Calculated properties

According to DFT (LDA), Ge4SeTe3 in Pm (+1.6% uniaxial strain along [100]) has a volume per atom of 24.7 A^3/atom.

At the DFT-PBEsol level, Cr5Si in P-3m1 shows a volume per atom of 11.1 A^3/atom.

According to PET-OMat-S (machine-learned potential), Bi2SnBa2 in Cmc21 has a volume per atom of 41.8 A^3/atom.

At the DFT-PBEsol level, BiAu3O6 in Cmmm shows a volume per atom of 13.7 A^3/atom.

At the PET-MAD-S 1.6 (machine-learned potential) level, Sc2MgS4 in Fd-3m shows a volume per atom of 21.6 A^3/atom. In experiments on it, the volume is 21.43 Å³/atom (diffraction).

At the DFT-PBEsol level, AgHfF6 in Fm-3m shows a volume per atom of 18.2 A^3/atom.

At the DFT (LDA) level, NbC in P-6m2 shows a volume per atom of 11.4 A^3/atom. Experiment gives NbC (Fm-3m) a volume of 11.16 Å³/atom (diffraction).

At the DFT-r2SCAN level, lapieite (NiCuSbS3) (biaxially strained by +1% in the (001) plane) shows a volume per atom of 18.9 A^3/atom.

According to rVV10, Ta3V2CN4 in P3m1 has a volume per atom of 10.4 A^3/atom.

At the r²SCAN+rVV10 level, MoTiY2CSi2 in Cm shows a volume per atom of 17.8 A^3/atom.

At the WC level, AuCuBrI in P3m1 shows a volume per atom of 27.8 A^3/atom.

According to r²SCAN+D3(BJ), C4H6As10 in P21/c has a volume per atom of 17.4 A^3/atom.

According to WC, FeKF6 in R-3 has a volume per atom of 13.9 A^3/atom.

According to DFT-PBEsol, Ga2AgNiZn4 in P4/mmm has a volume per atom of 14.6 A^3/atom.

At the DFT-r2SCAN level, CoMn2N in P-6m2 (remark: doubtful: the run may have ended in a false, metastable or unconverged electronic or spin state) shows a volume per atom of 9.4 A^3/atom.

According to HSEsol, Bi4LiPt3Sr2 in P-4m2 has a volume per atom of 24.9 A^3/atom.